We ran HSE on ScN (P-6m2, No. 187) and found that its theoretical band gap is 0.89 eV. When ScN (rock salt, Fm-3m) is measured, the band gap is 1.2 eV (ARPES).
We ran GGA-PBEsol on Hg3SSe2 (P31m, No. 157) and found that its formation energy is -0.20 eV/atom.
When CaAl2Se4 (Cccm, No. 66) is calculated with r²SCAN, the static dielectric constant is 11.1.
We ran HSE06+BSE on MgTe (R-3m, No. 166) and found that its refractive index at 589 nm with excitons is 2.634.
We ran LDA on Li2CdGeSe2Te2 (Fmm2, No. 42) (ε_biax = +1% in the (010) plane) and found that its energy relative to the unstrained cell is 0.924 meV/atom and its mean in-plane stress, positive in tension is 0.623 GPa.
When PtGe2 (Pnnm, No. 58) is calculated with GGA-PBEsol, the density of states within about 0.2 eV of the Fermi level is 0.360 states/eV per atom, the Drude plasma energy (mean over directions) is 4.317 eV and the resistivity times mean free path, ρλ (mean over directions) is 17.09 10⁻¹⁶ Ω m².
When Sr2HgO3 (R-3m) is calculated with SCAN+rVV10, the formation energy is -2.28 eV/atom.
When Sr3VPO8 (R3m, No. 160) is calculated with HSE, the volume is 13.5 Å³/atom.
When CuNbGe (I4/mmm, No. 139) is calculated with r²SCAN, the density is 8.595 g/cm³, the mean distance to the nearest neighbour is 2.532 Å, the lattice constant a is 3.642 Å, the lattice constant c is 13.34 Å and the mean distance from the Nb site to its 9 nearest neighbours is 2.798 Å.
When V4ZnC2P (P-6m2, No. 187) (with the lattice vectors of V4AlC2P) is calculated with r²SCAN, the resistivity from phonons at 300 K (in the basal plane) is 37.91 μΩ cm, the resistivity from phonons at 300 K (along c) is 36.21 μΩ cm, the electron-phonon coupling constant λ is 0.260 and the electrons' mean free path at 300 K is 6.180 nm.
When HgZn5S6 (P3m1) is calculated with PBE0, the theoretical smallest direct gap is 2.695 eV.
We ran WC on LaCu4In (F-43m, No. 216) and found that its volume is 16.4 Å³/atom.